DFT results

Fr₂Cd₂BrCl₅ (space group Amm2) by r2SCAN => formation energy -1.7 eV/atom
AlGeTe₂ (space group R-3m), with the lattice vectors of InGeTe₂ by HSE06 => density of states within about 0.2 eV of the Fermi level 0.350 states/eV per atom, mean Fermi velocity 8.322 10⁵ m/s
LiHg₂BSe₄ (space group I-4), ε_biax = -1.5% in the (001) plane by PBEsol (remark: doubtful) => mean electronic relative permittivity 9.493, long-wavelength refractive index (mean over directions) 3.081
Ta₃NbAsBi₃ (space group Cm) by MS1 => density of states within about 0.2 eV of the Fermi level 0.328 states/eV per atom
SbOCl (space group P4/nmm) by HSE06+D3 => volume 18 Å³/atom [experiment: SbOCl (P21/c): volume 22.66 Å³/atom (diffraction)]
KNaMg₂As₂ (space group P4mm) by PBEsol => formation energy -0.6 eV/atom
Mg3BN3 (space group P4/mmm) by r2SCAN (remark: doubtful) => static dielectric constant 13
Cr2MoCo (space group Fm-3m) by r2SCAN (remark: doubtful) => formation energy 0.3 eV/atom